Computed values

W₂TaReS₈ (P6̄m2) | r²SCAN+D3(BJ) | DOS near EF (about ±0.4 eV): 0.320 states/eV per atom | electron spin polarization in an energy window around EF: 23.64 % | maximum spin magnetic moment on a single atom: 0.489 μB
α-cristobalite silica (P4₁2₁2) | PBE | V/N: 15 Å³ per atom [measured: volume 14.27 Å³/atom (296 K, diffraction)]
Cu₂GaAlO₄ (P3̄m1) | PBE | electron effective mass: 0.56 mₑ
ScGe₂SbTe₅ (P3m1), uniaxial strain ∥ [11̄00]: +1% | GLLB-SC | calculated smallest direct gap: 0.666 eV
TaSbO₅ (I4mm) | PBE (remark: doubtful) | hole conductivity effective mass (directional harmonic mean): 1.491 mₑ
In3GaP4 (P-43m) | PBEsol | G_Hill: 35.73 GPa | VRH Young's modulus: 91.68 GPa | stiffness matrix element C11: 102.3 GPa | stiffness matrix element C12: 54.52 GPa | stiffness matrix element C44: 46.80 GPa
Ti₃Mo₃Al₂C₄ (P3̄m1), at 12 GPa | AM05 (remark: doubtful: the average over energy may be far from the value at the Fermi level itself, and can even change the other way) | DOS near EF (about ±0.4 eV): 0.429 states/eV per atom
Ga₂Al₂SnO₈ (C2/m) | MACE-MPA-0 (machine-learned potential) | bulk elastic modulus: 153 GPa
half-Heusler TiPtGe, (111) in-plane biaxial strain of -1% | PET-MAD-S 1.6 (machine-learned potential) | V/N: 17 Å³ per atom
HfZr₂TiO₈ (I4̄2m), +1.6% [001] uniaxial strain, lateral dimensions fixed | PBE | avg. NN distance rNN: 1.988 Å | shortest Ti–X distance (X in the first shell): 1.862 Å | maximum first-shell Ti–neighbour separation r_max: 1.862 Å
Pb₂ZrTiO₆ (PZT 50/50) (Pmm2) | r2SCAN (remark: doubtful) | electron effective mass: 1.15 mₑ
Ba₂FeNbO₆ (barium iron niobate) (Amm2) | CHGNet 0.3.0 (machine-learned potential) | bulk elastic modulus: 118 GPa
wurtzite indium arsenide, -4.5% (0001) biaxial strain, out-of-plane dimension fixed | GFN1-xTB (tight binding) | lowest ω_opt(Γ) (< 0 if imaginary): -35.70 cm-1
Zr₂Al (I4/mcm), +1% (001) biaxial strain, out-of-plane dimension fixed | WC | DOS near EF (about ±0.2 eV): 1.167 states/eV per atom
MnO₂ (manganese dioxide) (P4₂nm) | r2SCAN | V/N: 9 Å³ per atom [measured: MnO2 (P42/mnm): volume 9.21 Å³/atom (diffraction)]
IrCo₃ (P6̄m2), (0001) in-plane biaxial strain of -2% | PET-OMat-S (machine-learned potential) | V/N: 12 Å³ per atom